Simulation summary

MoSi (P213) was studied in optB86b-vdW, where its density of states within about 0.2 eV of the Fermi level equals 0.674 states/eV per atom.

Substitutional Ga on the Al site (GaAl) (next to 4 Ag and 8 Al) in AgAl3 (Cmmm) (1/24 substitution) was studied in GGA-PBEsol, where its density of states within about 0.4 eV of the Fermi level equals 0.338 states/eV per atom.

Within rSCAN, β-F2Pb (1 1 1) (3.5 Å thick layer) is found to have an ionization energy of 7.17 eV.

CoNiSi2Ti2 (Pmn21) was studied in MS2, where its density of states within about 0.4 eV of the Fermi level equals 0.616 states/eV per atom.

Within PBEsol+D3(BJ), a 2D sheet of BiCl4Li (C2/m) (1L nanosheet) is found to have a calculated smallest direct gap of 3.075 eV.

Within GGA-PBEsol, a neutral interstitial O atom (O_i) in fcc Zr (calculated in a cell of 27 atoms) is found to have a largest shift of a host atom of 0.020 Å.

SrCu2As2 (I4/mmm) was studied in MS2, where its density of states within about 0.4 eV of the Fermi level equals 0.350 states/eV per atom.

theta-Al2Cu (I4/mcm) was studied in GGA-PBEsol, where its volume equals 14.5 Å³/atom. Experimentally, Al2Cu (I4/mcm) has a volume of 14.96 Å³/atom (diffraction).

Within PBE+D3(BJ), a 2D sheet of epsilon-InSe (P-6m2) (3-layer-thick film) is found to have a mean distance to the nearest neighbour of 2.659 Å, a height between the outermost atoms of 21.97 Å and a mean spacing of the layers of 8.295 Å.

Within LDA, Hf2NiPt5Si8 (Pm) (remark: doubtful: it includes the strain energy of another functional's geometry) is found to have an energy of formation of -0.54 eV/atom.

Within GGA-PBEsol, AlBiGaO6Sc (R3) is found to have an elastic constant C33 of 218.5 GPa, an elastic constant C44 of 72.08 GPa, a highest zone-centre vibration of the computed cell of 686.0 cm⁻¹, an energy of mixing from ScBiAl2O6 and ScBiGa2O6 in the R3 structure of 8.599 meV/atom, a Poisson's ratio (Hill average) of 0.291 and a longitudinal speed of sound in a polycrystal of 6.223 km/s.

A neutral missing Sb atom (VSb) (site 1 of 2) in a sheet of GeSb2Te4 (28-atom host supercell, chemical potentials taken from the elemental phases) was studied in LDA (remark: doubtful: it includes the strain energy of another functional's geometry), where its defect formation energy equals 1.00 eV.

B2 RuSc (Pm-3m) was studied in GGA-PBEsol, where its density of states within about 0.2 eV of the Fermi level equals 0.907 states/eV per atom and its mean Fermi velocity equals 5.265 10⁵ m/s.

Within RPBE, Mn (1 1 1) (Fm-3m) (10.1 Å thick layer) (remark: doubtful) is found to have a density of states within about 0.2 eV of the Fermi level of 1.249 states/eV per atom.

Within r²SCAN, In substituting for Sn (next to 6 S) in TiSn3S7Se (Cm) (1 in 6) is found to have a lattice constant a of 12.36 Å, a lattice constant b of 7.462 Å, a lattice constant c of 7.292 Å, a mean distance from the doped site to its 6 nearest neighbours of 2.632 Å and a change in volume per atom of -0.078 %.

Within rev-vdW-DF2, a neutral monovacancy (VC) (site 1 of 2) in C (R-3m) (calculated in a cell of 36 atoms) (remark: doubtful: the cells may differ in a second way, such as a distortion that only some of them made, so their differences needn't come from the stated change) is found to have a largest shift of a host atom of 0.136 Å.

A 2D sheet of AsFe2I (P4mm) (2-layer-thick film) was studied in PBE+D3(BJ) (remark: doubtful), where its work function equals 5.15 eV.

Within revPBE, CoCrFeSi (F-43m) (remark: doubtful) is found to have a density of states within about 0.2 eV of the Fermi level of 0.771 states/eV per atom, a mean Fermi velocity of 1.719 10⁵ m/s, a spin polarisation near the Fermi level of 46.33 % and a largest spin moment on one atom of 2.396 μB.

Within GGA-PBE, tetragonal O2Zr is found to have a calculated band gap of 4.03 eV. In experiments on it, the band gap is 5.8 eV (tetragonal).

Ag3Cl4Li (Pm-3m) was studied in MACE-MPA-0+D3(BJ) (machine-learned potential), where its volume equals 20.4 Å³/atom.

A neutral Sb interstitial in GeBi3SbSe7 (P3m1) (36-atom cell, from the pure elements) was studied in revTPSS (remark: doubtful: it includes the strain energy of another functional's geometry), where its defect formation energy equals 2.54 eV.

Within LDA, NiAg (P-6m2) is found to have a spin polarisation near the Fermi level of -58.90 %.

C2SiZr (11-20) (R3m) (8.2 Å thick layer) was studied in SevenNet-l3i5 (machine-learned potential), where its surface energy equals 0.90 J/m2.

Within r²SCAN, LaO3Y (R32) is found to have a lattice constant a of 6.031 Å and a lattice constant c of 15.27 Å.

A 2D sheet of Sb2Se3 (Pnma) (1L nanosheet) was studied in r2SCAN+D3(BJ), where its calculated smallest direct gap equals 1.083 eV. Experiment gives bulk Sb2Se3 (orthorhombic, Pnma) a smallest direct gap of 1.17 eV (298 K).

WMo3Te3S2Se3 (Pm) was studied in r2SCAN+rVV10, where its mean distance from S to its 3 nearest neighbours equals 2.421 Å and its mean distance from Te to its 3 nearest neighbours equals 2.719 Å.

Se substituting for P (site 4 of 5) in In6P5As (P1) (1 in 10) was studied in GGA-PBE (remark: doubtful), where its substitution energy equals -0.09 eV.

Al4TaTi (Amm2) was studied in r²SCAN, where its density of states within about 0.2 eV of the Fermi level equals 0.388 states/eV per atom.

The (0001) surface of hexagonal La2O3 (P-3m1) (18.1 Å film) was studied in GGA-PBEsol, where its surface energy equals 0.77 J/m2.

Li4O4Si (P-1) was studied in HSE03, where its calculated widest gap near the Fermi level equals 6.278 eV and its calculated gap between filled and empty levels equals 6.278 eV.

Within PET-OMat-S (machine-learned potential), Sb substituting for Pb in rock-salt PbSe (Fm-3m) (1 in 16) is found to have a substitution energy of 1.00 eV.

A 2D sheet of r-BN (4-layer-thick film) was studied in LDA, where its cleavage energy equals 0.17 J/m2.